O3-NaRhO2 (space group R-3m, No. 166), +2% (11-20) biaxial strain
functional: GGA-PBEsol
volume: 11 Å³ per atom
expt.: unstrained NaRhO2 (R-3m): volume 10.75 Å³/atom (diffraction)

tetragonal BNO4 (space group I-4, No. 82)
functional: PET-OMAD-S (machine-learned potential)
bulk modulus: 123 GPa

cubic MoCu2Al (space group F-43m, No. 216), cell parameters taken from NiCu2Al
functional: GGA-PBEsol
density of states within about 0.2 eV of the Fermi level: 0.973 states/eV per atom
mean Fermi velocity: 2.117 10⁵ m/s

cubic TiSiO4 (space group F-43m, No. 216)
functional: r²SCAN
remark: doubtful
hole mass (harmonic mean over directions): 1.651 m_e

trigonal ordered Sc0.5In0.5N (space group P3m1, No. 156)
functional: GGA-PBEsol
density: 5.314 g/cm³
mean distance to the nearest neighbour: 2.110 Å
lattice constant a: 3.565 Å
lattice constant c: 10.66 Å
mean distance from the In site to its 4 nearest neighbours: 2.162 Å

rhombohedral NaPCO (space group R3m, No. 160)
functional: r²SCAN
remark: doubtful
mean distance to the nearest neighbour: 1.648 Å
lattice constant a: 4.160 Å
lattice constant c: 16.19 Å
mean distance from the P site to its first shell of neighbours: 1.579 Å

cubic Rb2Se
functional: r²SCAN
electron effective mass: 0.33 electron masses

hexagonal ordered Nb0.75Ta0.25N (space group P-6m2, No. 187)
functional: AM05
density of states within about 0.2 eV of the Fermi level: 0.193 states/eV per atom

Nb, at 3 gigapascals
functional: PET-OMAD-S (machine-learned potential)
shear modulus (Hill average): 23.61 GPa
Young's modulus (Hill average): 67.45 GPa
elastic constant C11: 208.9 GPa
elastic constant C12: 131.8 GPa
elastic constant C44: 16.80 GPa
Poisson's ratio (Hill average): 0.429
expt.: Nb (Im-3m) at ambient pressure: shear modulus 37.2 GPa (293 K), Young's modulus 103 GPa (wire), C11 247 GPa (single crystal, 300 K), C12 138.7 GPa (single crystal, 300 K); Nb (bcc, Im-3m) at ambient pressure: C44 28 GPa (single crystal, ultrasonic), Poisson's ratio 0.399

NaCl-type BaTe, -2% (110) biaxial strain
functional: GGA-PBEsol
bulk modulus: 36 GPa
expt.: unstrained BaTe (NaCl type, Fm-3m): bulk modulus 30.5 GPa (mean cation polyhedral modulus, equals crystal's by symmetry)

trigonal ScInYN3 (space group P3m1, No. 156)
functional: GGA-PBEsol
formation energy: -1.2 eV per atom

L12 Ni3Ge, at 12 gigapascals
functional: r²SCAN
remark: doubtful
phonon-limited resistivity at 300 K: 32 μΩ cm

zinc-blende ZnS (space group F-43m, No. 216), at 6 gigapascals
functional: PET-OMAD-S (machine-learned potential)
volume: 18 Å³ per atom
expt.: ZnS (F-43m) at ambient pressure: volume 19.09 Å³/atom (diffraction)

body-centered cubic Ta, at 1.5 gigapascals
functional: EAM (force field)
volume: 18 Å³ per atom
expt.: Ta (Im-3m) at ambient pressure: volume 18.01 Å³/atom (diffraction)

B2 YAu (space group Pm-3m)
functional: r²SCAN
density of states within about 0.2 eV of the Fermi level: 0.526 states/eV per atom
mean Fermi velocity: 6.905 10⁵ m/s
Drude plasma energy (mean over directions): 5.540 eV
resistivity times mean free path, ρλ (mean over directions): 12.19 10⁻¹⁶ Ω m²

rhombohedral Y2C (space group R-3m, No. 166)
functional: r²SCAN
resistivity times mean free path, ρλ (in the basal plane): 16.47 10⁻¹⁶ Ω m²
resistivity times mean free path, ρλ (along c): 49.41 10⁻¹⁶ Ω m²